formula; space group; system; functional; remark; result; expt.
cadmium zinc selenide (CdZnSe2); P3m1; -; PET-OMat-S (machine-learned potential); -; volume 26.7 Å³ per atom; -
Zn5HgS4Se2; Cm; -; SevenNet-0+D3(BJ) (machine-learned potential); -; "Voigt–Reuss–Hill shear modulus 22.42 GPa; Hill Young's modulus EH 60.52 GPa; VRH Poisson's ratio 0.349; polycrystalline longitudinal sound velocity 4.301 km/s; polycrystalline transverse sound velocity 2.069 km/s; elastic Debye temperature θD 249.1 K"; -
Pt3Zn3Sn2 intermetallic; Pmm2; ε_biax = -1% in the (010) plane; PBEsol; -; "lattice constant a 4.046 Å; unit cell dimension b 5.804 Å; length of lattice vector c 5.686 Å; ρ_calc 12.67 g/cm³; mean nearest-neighbour (NN) spacing 2.635 Å; shortest Sn–neighbor distance in the first coordination shell 2.755 Å"; -
ScSbSeTe2; -; nanosheet; PBE; -; ionisation energy 5.22 eV; -
vanadium molybdenum rhenium sulfide (V2MoReS8); -; nanosheet, +4.5% in-plane uniaxial strain perpendicular to the shortest lattice vector; PBEsol; -; work function 5.87 eV; -
ReMoS2Se2; P-6m2; under an applied pressure of 6 GPa; LDA; doubtful: the cells may be in different spin or electronic states, so their differences needn't come from the stated change; electronic density of states at the Fermi level N(EF) 0.719 states/eV per atom; -
Ba2ZrTiO6; Pmm2; at 6 GPa; HSE06; -; calculated band gap 3.92 eV; Ba2ZrTiO6 (alloy, Pm-3m) at ambient pressure: band gap = 3.3 eV (diffuse reflectance)
platinum dibismuthide; P-3m1; initial space group P-3m1; rSCAN; doubtful: it includes the strain energy of another functional's geometry; energy difference ΔE with respect to the Pa-3 phase 32.98 meV atom⁻¹; -